Simulation summary

formula & space group & system & observed & theory & volume [Å³ per atom] \\
\hline
fluorite-type SnO2 & Fm-3m & - & SnO2 (P42/mnm): volume = 11.92 Å³/atom (diffraction) & DFT-PBEsol & 11.0 \\
hexagonal Ta$_{3}$Ti$_{3}$Ge$_{2}$Si & #189 & - & - & DFT-PBEsol & 15.8 \\
Y2O2Se & I4/mmm & - & - & DFT-r2SCAN & 17.6 \\
monoclinic Cd$_{3}$Hg$_{3}$Se$_{2}$Te$_{4}$ & #8 & under uniaxial strain of +2.4% in the [010] direction & - & DFT-PBEsol & 32.5 \\
MnP-type platinum monosilicide & - & - & volume = 14.79 Å³/atom (diffraction) & DFT-PBEsol & 14.9 \\
tetragonal Ti$_{3}$Mo$_{3}$N$_{4}$ & #99 & - & - & DFT-PBEsol & 10.8 \\
monoclinic Ta$_{2}$NbCN$_{2}$ & #6 & - & - & DFT-r2SCAN & 11.7 \\
trigonal ZnHgTe$_{2}$ & #156 & under biaxial strain of -3% in the (11-20) plane & - & Stillinger-Weber (force field) & 29.9 \\
orthorhombic potassium aurate(III) (KAuO$_{2}$) & #63 & under biaxial strain of +0.75% in the (001) plane & unstrained KAuO2 (Pmmm): volume = 15.75 Å³/atom (diffraction) & optB88-vdW & 19.4 \\
hexagonal tungsten dinitride (WN$_{2}$) & #187 & under biaxial strain of -2.4% in the (10-10) plane & unstrained WN2 (R-3m): volume = 13.18 Å³/atom (diffraction) & DFT-r2SCAN & 9.2 \\
cubic Fr$_{2}$YInI$_{6}$ & #225 & - & - & PET-MAD-S 1.6 (machine-learned potential) & 50.9 \\
tetragonal Al$_{3}$B$_{2}$As$_{5}$ & #119 & - & - & PET-MAD-S 1.6 (machine-learned potential) & 19.0 \\